Calculated properties

Q: What does HSE06+D3(BJ) give for TeSe2 (P-3m1)?
A: The volume is 25 Å³/atom.

Q: What does PET-OMat-S (machine-learned potential) give for BeHg4Se3S2 (Imm2) (at 4 GPa)?
A: The volume is 24 Å³/atom.

Q: What does PBEsol give for Ca2CdPSb (Cmc21) (-1% uniaxial strain along [100])?
A: The volume is 26 Å³/atom.

Q: What does HISS give for Au5NiBi (P4/mmm)?
A: The volume is 19 Å³/atom.

Task: estimate the LDA result for CeCo2Al3 (P6/mmm).
Answer: volume 15 Å³/atom

Task: estimate the HSE06 result for GdTlSe2 (R-3m).
Answer: volume 30 Å³/atom

Task: estimate the r2SCAN result for HfMn2Ag3 (P4/mmm).
Answer: volume 17 Å³/atom

Task: estimate the LDA result for LaYO3 (lanthanum yttrium oxide) (P-6m2) (+0.8% biaxial strain in the (0001) plane).
Answer: volume 20 Å³/atom

Task: estimate the PET-OMAD-S+D3(BJ) (machine-learned potential) result for HgGaBr4 (P-1) (+1.5% biaxial strain in the (001) plane).
Answer: volume 29 Å³/atom

Q: What does SevenNet-0 (machine-learned potential) give for BaY2Se3 (P-3m1) (P-3m1 order)?
A: The volume is 28 Å³/atom.

Q: What does MACE-MPA-0 (machine-learned potential) give for L21 TiCu2Al (+1.2% biaxial strain in the (111) plane)?
A: The volume is 14 Å³/atom.
In the lab, unstrained TiCu2Al (Fm-3m) shows a volume of 13.66 Å³/atom (diffraction).

Q: What does PBEsol give for AuAlS2 (R3m)?
A: The volume is 18 Å³/atom.